Crystal & Space group & System & Method & Mean atomic volume [Å³ per atom] & experiment \\
\hline
K$_2$Tl$_3$InBr$_6$ & C2, No. 5 & - & PET-OMAD-S (machine-learned potential) & 35.1 & - \\
Li3Au & Fm-3m & - & MACE-MPA-0 (machine-learned potential) & 15.6 & volume 15.64 Å³/atom (diffraction) \\
KScS2 & R-3m & - & PBEsol & 22.3 & volume 22.76 Å³/atom (292 K, diffraction) \\
TaTe$_2$H & R3m, No. 160 & - & LDA & 19.4 & - \\
Sc$_3$ZnN & P6$_3$/m, No. 176 & - & r²SCAN & 17.4 & - \\
InGeAsS & P3m1 & - & r2SCAN+rVV10 & 25.3 & - \\
ordered Sn$_{0.125}$Si$_{0.875}$ & I-42m, No. 121 & under 4 GPa & vdW-DF3-opt1 & 20.9 & - \\
LaAu2Ga2 & I4/mmm & - & r²SCAN & 20.9 & - \\
AuAlS2 & Pccm & - & PET-OMat-S+D3(BJ) (machine-learned potential) & 21.6 & - \\
CoPdCu$_2$N & P4/mmm, No. 123 & - & PBEsol & 10.9 & - \\
AsSCl & P2$_1$/m, No. 11 & - & HSE06+D3(BJ) & 22.6 & - \\
HfZr$_2$S$_2$Se$_4$ & P3m1, No. 156 & - & PET-OMAD-S+D3(BJ) (machine-learned potential) & 21.8 & - \\
AlAu$_2$Cu$_9$ & P-3m1, No. 164 & - & MACE-MPA-0 (machine-learned potential) & 13.3 & - \\
Sr$_2$PdAg & R3m, No. 160 & - & vdW-DF-cx & 33.8 & - \\
rock-salt ZnS & - & - & optB88-vdW & 16.8 & ZnS (10-layer polytype, P63mc): volume 19.76 Å³/atom (diffraction) \\
TaW$_4$ & R-3m, No. 166 & (11-20) biaxial strain, ε = +1% & r2SCAN+SOC & 16.4 & - \\
HgMg$_3$S$_3$Se & R3m, No. 160 & - & PET-OMAD-S (machine-learned potential) & 24.1 & - \\
Ti$_2$VGe$_2$Si$_4$ & C222, No. 21 & - & HSEsol & 13.6 & - \\
HfNi5 & F-43m & - & LDA & 11.5 & - \\
RbScGeCl6 & P312 & -1.5% biaxial strain in the (10-10) plane & PBEsol & 30.3 & - \\
MgSn$_2$S$_3$ & I4/mmm, No. 139 & - & HSE06 & 23.4 & - \\
MgNiTh$_2$N$_4$ & Pmm2, No. 25 & - & HSE06 & 14.9 & - \\
tetragonal YC$_2$ & - & (001) biaxial strain, ε = -1% & SOGGA & 13.1 & unstrained YC2 (I4/mmm): volume 13.95 Å³/atom (diffraction) \\
CsAuSe & Cmcm, No. 63 & - & r²SCAN & 36.9 & volume 35.34 Å³/atom (diffraction) \\